Computed values

* (110) GaP substrate covered with 2 atomic planes of ZnS followed by Pt: PBEsol log10 of the density of mid-gap states 13.36 per eV and cm², work of separation 1.06 J/m², pinning slope S 0.23
* Ba(OH)2 in P-3m1: r2SCAN volume 15.3 Å³ per atom [experiment: Ba(OH)2 (P21/c): volume 12.44 Å³/atom (200 K, diffraction)]
* AsCa3O in Pm-3m, No. 221: r2SCAN density 3.44 g/cm³, cohesive energy 4.17 eV/atom, states at Fermi level 0.50 per eV per atom
* GeHfO6Pb2 in R3, No. 146: r2SCAN+rVV10 density 8.04 g/cm³, energy above competing phases 83 meV/atom, cohesive energy 5.57 eV/atom
* hexagonal close-packed rhenium: r2SCAN volume 14.7 Å³ per atom [experiment: volume 14.71 Å³/atom (diffraction)]
* Tl2MgCl4 in I4/mmm: DD-RSH-CAM with spin-orbit coupling theoretical band gap 5.78 eV
* Pt3Sn on Ir/Re(0001) at 250 °C and +1% strain: RPBE lowest exchange energy with the second layer 1.07 eV, CO adsorption energy -0.901 eV
* NdRbTe4 in P4/nbm, No. 125: r2SCAN+rVV10 density 5.65 g/cm³, energy above competing phases -1 meV/atom
* N12OP6Zn4 in I-43m, No. 217: HSE06 theoretical least direct gap 4.70 eV
* Ga7Li7Mg2O16 in P2/m, No. 10: r2SCAN theoretical band gap 4.50 eV
* Pt2U in Cmcm, No. 63: r2SCAN theoretical band gap 0.00 eV [experiment: Pt2U (phase not stated): band gap 0 eV (a metal, no gap)]
* Ag2O7Sb2 in R-3m, No. 166: r2SCAN net moment 0.00 μB per atom
* Pt3Sn on Ru/Pt(111) at 150 °C and +1.5% strain: our DFT code (PBE) lowest exchange energy with the second layer 0.54 eV, M-CO stretch of atop CO 459 cm⁻¹, desorption temperature 365 K, CO coverage 0.25 ML
* Li2MgPb in Fm-3m, (111) surface: r2SCAN surface energy 0.59 J/m²
* Dy6Ni16Ga7 in Fm-3m: a learned potential, on a structure that the potential relaxed and DFT didn't volume by a learned potential, on a structure that it relaxed and DFT didn't 14.65 Å³ per atom, formation energy by a learned potential, on a structure that it relaxed and DFT didn't -0.581 eV per atom, energy above rivals by a learned potential, on a structure that it relaxed and DFT didn't 0.0 meV per atom
* ClIN2Th2 in P4mm, No. 99: r2SCAN+rVV10 volume 22.4 Å³ per atom
* HoSbZr(001) surface in I4/mmm, No. 139: PET-MAD transition-state energy for splitting NH3 by a learned potential, which relaxed the structures 0.31 eV, adsorption energy of whole NH3 by a learned potential, which relaxed the structures -0.99 eV, energy of NH3's fragments side by side by a learned potential, which relaxed the structures -1.55 eV
* C2SnTi3 MAX phase: r2SCAN energy of formation -0.89 eV per atom
* IIrSe in F-43m, No. 216: HSE06+D3 volume 25.4 Å³ per atom
* N4ThY3(01-18) surface in R-3m, No. 166: PBE work function 1.84 eV
* Ge in the Si(001) surface at a strain of −3% and Sb chemical potential Δμ = −0.06 eV: VASP (PBE) surface energy 0.397 J/m², clearing potential -0.811 eV, distance to a phase boundary 0.75 eV, segregation energy -0.104 eV
* BaLu2Rh6 in P-3m1, No. 164: PBE volume 18.5 Å³ per atom
* BeBr4K2 in P21/m, No. 11: HSE06 theoretical least direct gap 5.55 eV
* LiN2P(001) surface in I-42d, No. 122: r2SCAN (remark: may be polar) surface energy 2.61 J/m²
* CdGa2S2Se2(111) surface in Fmm2, No. 42: r2SCAN+rVV10 semilocal ionisation energy 6.04 eV, semilocal electron affinity 4.57 eV
* orthorhombic lanthanum gallate in Pnma, No. 62: r2SCAN bulk modulus 180 GPa [experiment: bulk modulus 165 GPa (second-order Birch-Murnaghan fit to published V-P data)]
* Cu deposited at 550 K and 6.2 ML/s on Pd(100) under −2% strain: PBE barriers and bonds in kinetic Monte Carlo log10 of the islands per cm² 12.13, seed left bare at 1 ML 0.551 %
* Al2MgO6Si in R3, No. 146: HSE06 theoretical band gap 7.78 eV
* BaN6OP2Si2 in Pmn21, No. 31: r2SCAN density 4.04 g/cm³, energy above competing phases 38 meV/atom, cohesive energy 5.48 eV/atom
* La2RhSi in Amm2, No. 38: r2SCAN net moment 0.00 μB per atom
* Y7Sn3C2 in I4/mmm: r2SCAN theoretical band gap 0.00 eV
* H3C–Si(O)(O)–O–Si–H dimers at +1% strain: PBE strain and crowding energy 0.41 eV per dimer, ionisation energy 4.27 eV